Li5Ni3O8 (C2/m) | DFT (r2SCAN) | volume: 8.0 Å³/atom
orthorhombic MoVAlO7 (Pnma) | DFT (r2SCAN) (remark: the magnetic order is undecided) | net moment: 0.00 μB/atom
monoclinic Ta2O3Cl4 (C2/m) | DFT (r2SCAN) | net moment: 0.00 μB/atom
GeAs (C2) | r2SCAN+rVV10 | calculated band gap: 0.00 eV; vs measured: GeAs (monoclinic layered, C2/m): band gap 0.8 eV (single crystal, 77 K, scanning tunnelling spectroscopy)
monoclinic FeAg2O3 (C2) | DFT (r2SCAN) | volume: 12.8 Å³/atom
cubic FeYLiH6 (F-43m) | hybrid DFT (HSE06) | calculated band gap: 3.97 eV
cubic Zn4LuLa (F-43m) | DFT (r2SCAN) | energy of formation: -0.33 eV/atom
RbMgI3 (Pm-3m) | DFT (r2SCAN) | density: 4.10 g/cm³ | energy above competing phases: 65 meV/atom | cohesive energy: 2.61 eV/atom
monoclinic Hf6MgSc2 (C2/m) | DFT (r2SCAN) | calculated band gap: 0.00 eV
RbPbSbF6 (Imm2) | hybrid DFT (HSE06) | calculated band gap: 5.19 eV
trigonal Nb2TlCTe2 (P-3m1) | DFT-PBEsol | calculated band gap: 0.00 eV
tetragonal IrNiEu (P4_122) | DFT (r2SCAN) | net moment: 2.21 μB/atom
tetragonal Ti2LaGe2 (I4/mmm) | r2SCAN+rVV10 | volume: 20.7 Å³/atom
cubic RhMnHf2 (Fm-3m) | DFT-PBE | net moment: 0.00 μB/atom
monoclinic Ti2HfScN5 (Cm) | DFT-PBEsol | calculated band gap: 0.73 eV
tetragonal NbK2O3F (I4mm) | DFT (r2SCAN) | density: 3.69 g/cm³ | energy above competing phases: -4 meV/atom | cohesive energy: 5.33 eV/atom